Calculated properties

## NbTi2C2 [No. 166]
DFT-LDA results
cell volume per atom: 12.0 Å^3/atom

## CdZn2Te3 [No. 9], biaxially strained by +1.5% in the (001) plane
GGA-PBEsol results
cell volume per atom: 30.4 Å^3/atom

## Sc3GaN4 [I4/mmm], at 10 GPa
GGA-PBEsol results
cell volume per atom: 10.3 Å^3/atom

## GaAl3P2As2 [No. 38], at 2 GPa
GFN1-xTB (tight binding) results
cell volume per atom: 21.2 Å^3/atom

## SrAg2Se2 [P-3m1]
optB88-vdW results
cell volume per atom: 25.0 Å^3/atom

## AgCuHgSnS4 [No. 82], biaxially strained by +0.5% in the (100) plane
r²SCAN+D3(BJ) results
cell volume per atom: 22.6 Å^3/atom

## Hf2Zr2CN3 [No. 156]
r²SCAN results
cell volume per atom: 12.1 Å^3/atom

## cubic indium(III) nitride
PET-MAD-S 1.6+D3(BJ) (machine-learned potential) results
cell volume per atom: 15.4 Å^3/atom
experiment: InN (P63mc): volume 15.39 Å³/atom (diffraction)

## Ti2Si [No. 194]
HISS results
cell volume per atom: 14.6 Å^3/atom

## cubic titanium(IV) sulfide [No. 227]
DFT-LDA results
cell volume per atom: 17.9 Å^3/atom
experiment: TiS2 (C2/m): volume 39.12 Å³/atom (diffraction)

## ScInN2 [No. 141], at 7.5 GPa
PET-MAD-S 1.6 (machine-learned potential) results
cell volume per atom: 11.5 Å^3/atom

## Sc3In2Al2N7 [No. 166], biaxially strained by +1% in the (0001) plane
r²SCAN results
cell volume per atom: 11.0 Å^3/atom

## ScTl2InCl6 [No. 146], uniaxial [1-100] strain of -3%
GGA-PBEsol results
cell volume per atom: 30.5 Å^3/atom

## Ag2Cu2TiTe4 [No. 121], biaxially strained by +0.75% in the (001) plane
HSE results
cell volume per atom: 27.3 Å^3/atom

## MgBe2SeS2 [No. 9], uniaxial [001] strain of +2.4%
GGA-PBEsol results
cell volume per atom: 17.8 Å^3/atom

## BeMgGeTe4 [No. 82]
mBEEF results
cell volume per atom: 30.8 Å^3/atom

## Sc3CoIn2 [No. 123]
GGA-PBEsol results
cell volume per atom: 19.3 Å^3/atom

## TiIrAl5 [No. 123]
OFR2 results
cell volume per atom: 16.0 Å^3/atom

## MgCdZn3Te5 [No. 160]
MACE-MPA-0+D3(BJ) (machine-learned potential) results
cell volume per atom: 30.8 Å^3/atom

## KRbLaYTe4 [No. 10], biaxially strained by -0.8% in the (001) plane
r²SCAN results
cell volume per atom: 38.3 Å^3/atom

## zinc-blende cadmium selenide [No. 216]
bond-order (force field) results
cell volume per atom: 27.6 Å^3/atom
experiment: CdSe (P63mc): volume 28.05 Å³/atom (diffraction)

## CdHgZn3Se5 [No. 44]
GGA-PBEsol results
cell volume per atom: 24.6 Å^3/atom

## R-13 [No. 36], at 4 GPa
r²SCAN+D3(BJ) results
cell volume per atom: 12.7 Å^3/atom

## HfZrTiS6 [No. 146]
optB88-vdW results
cell volume per atom: 21.2 Å^3/atom